{"formula": "monoclinic Hf2SnS4Se2", "sg": "Cm", "case": "atomically thin sheet, 1 layer", "xc": "mTASK", "calculated smallest direct gap [eV]": 2.364}
{"formula": "monoclinic SrGe2I6", "sg": "C2/m", "xc": "vdW-DF2", "calculated smallest direct gap [eV]": 2.418}
{"formula": "monoclinic ordered W0.6Mo0.4S2", "sg": "Cm", "xc": "r2SCAN+D3(BJ)-ATM", "calculated smallest direct gap [eV]": 1.667}
{"formula": "monoclinic Bi3InSb2Te9", "sg": "Cm", "xc": "HSEsol+SOC", "calculated smallest direct gap [eV]": 0.337}
{"formula": "RhAsTe", "case": "(001) film, about 12 Å thick, with Sb for the outermost As", "xc": "HISS", "calculated smallest direct gap [eV]": 0.843}
{"formula": "Sr3CaS4", "sg": "P4/mmm", "case": "(110) surface, 5.9 Å film", "xc": "HISS", "calculated smallest direct gap [eV]": 4.240}
{"formula": "monoclinic RhSbSe4", "sg": "C2/m", "case": "atomically thin sheet, 2 layers", "xc": "HISS+SOC", "calculated smallest direct gap [eV]": 1.724}
{"formula": "monoclinic Li2CaI4(010) slab", "sg": "C2/m", "case": "11.4 Å film", "xc": "HISS+SOC", "calculated smallest direct gap [eV]": 4.546}
{"formula": "orthorhombic Cu2GeSe3(100) slab", "sg": "Cmc21", "case": "11.7 Å film", "xc": "r²SCAN", "calculated smallest direct gap [eV]": 0.616, "observed": "bulk Cu2GeSe3 (Imm2): band gap 0.78 eV (direct)"}
{"formula": "monoclinic Cd2OS(010) slab", "sg": "Cm", "case": "5.8 Å film", "xc": "HISS", "calculated smallest direct gap [eV]": 2.836}
{"formula": "orthorhombic SiP2", "sg": "Pnma", "case": "atomically thin sheet, 2 layers", "xc": "HSE06+D3(BJ)", "calculated smallest direct gap [eV]": 2.050, "hole mass (harmonic mean over directions) [m_e]": 2.886, "observed": "bulk SiP2 (orthorhombic layered, Pnma): smallest direct gap 2.26 eV (polarisation-resolved reflectance contrast)"}
{"formula": "orthorhombic CoPS(100) slab", "sg": "Pmn21", "case": "13.4 Å film", "xc": "HISS", "calculated smallest direct gap [eV]": 0.852}
{"formula": "orthorhombic ordered In0.8Ga0.2As0.4Sb0.6", "sg": "Imm2", "xc": "HISS", "calculated smallest direct gap [eV]": 0.370}
{"formula": "monoclinic ordered Sn0.8Ge0.2S0.8Se1.2", "sg": "Cm", "case": "atomically thin sheet, 1 layer", "xc": "LDA", "calculated smallest direct gap [eV]": 0.562}
{"formula": "rhombohedral MgLu2TiO6(11-20) slab", "sg": "R-3", "case": "5.4 Å film", "xc": "HSE06", "calculated smallest direct gap [eV]": 5.009}
{"formula": "triclinic Y6NiBr10(010) slab", "sg": "P-1", "case": "8.1 Å film", "xc": "HSE06", "calculated smallest direct gap [eV]": 1.190}
{"formula": "cubic RbBaHgBi(110) slab", "sg": "F-43m", "case": "11.9 Å film", "xc": "HSE03", "calculated smallest direct gap [eV]": 1.119}
{"formula": "orthorhombic ordered Mg0.5Cd0.5S", "sg": "Pmmn", "xc": "MS2", "calculated smallest direct gap [eV]": 2.015}
{"formula": "β-TeI", "case": "atomically thin sheet, 1 layer", "xc": "HISS", "calculated smallest direct gap [eV]": 2.170, "hole mass (harmonic mean over directions) [m_e]": 0.575, "observed": "bulk TeI (α, P-1): optical gap 1.32 eV (optical)"}
{"formula": "monoclinic ordered PbS0.5Se0.25Te0.25(100) slab", "sg": "C2/m", "case": "14.0 Å film", "xc": "HSE06@PBE", "calculated smallest direct gap [eV]": 1.800}
{"formula": "tetragonal ZrPbO4(110) slab", "sg": "I41md", "case": "12.3 Å film", "xc": "HSE06", "calculated smallest direct gap [eV]": 2.634}
{"formula": "orthorhombic CsAc2F7", "sg": "Cmmm", "xc": "HSE06", "calculated smallest direct gap [eV]": 7.635}
{"formula": "monoclinic ordered CdS0.2Se0.4Te0.4(010) slab", "sg": "Cm", "case": "4.4 Å film", "xc": "mBEEF", "calculated smallest direct gap [eV]": 2.328}
{"formula": "tetragonal Hg3STe2(100) slab", "sg": "I-4m2", "case": "4.5 Å film", "xc": "N12-SX", "calculated smallest direct gap [eV]": 1.531}
{"formula": "monoclinic Pb3SSeTe(100) slab", "sg": "C2/m", "case": "6.5 Å film", "xc": "HISS", "calculated smallest direct gap [eV]": 0.909}
{"formula": "pyrite-type GeN2(001) slab", "case": "11.7 Å film", "xc": "N12", "calculated smallest direct gap [eV]": 1.903}
{"formula": "monoclinic Mg3WO6", "sg": "P21/c", "xc": "N12-SX", "calculated smallest direct gap [eV]": 5.035}
{"formula": "rhombohedral RbBiF6(11-20) slab", "sg": "R-3", "case": "15.7 Å film", "xc": "HSE06", "calculated smallest direct gap [eV]": 5.316}
{"formula": "WMoS3Te", "sg": "Pm", "case": "sheet, 1 layer", "xc": "evGW0@r2SCAN", "calculated smallest direct gap [eV]": 2.501}
{"formula": "orthorhombic Ca2CdSb2(110) slab", "sg": "Pnma", "case": "7.7 Å film", "xc": "HSE03", "calculated smallest direct gap [eV]": 0.839}
{"formula": "orthorhombic BiRhO3(001) slab", "sg": "Pnma", "case": "10.6 Å film", "xc": "PBEsol", "calculated smallest direct gap [eV]": 0.274}
{"formula": "tetragonal BaCuSeF(100) slab", "sg": "P4/nmm", "case": "4.2 Å film", "xc": "r²SCAN", "calculated smallest direct gap [eV]": 1.279, "observed": "bulk BaCuSeF (P4/nmm): band gap 3.0 eV (optical measurement)"}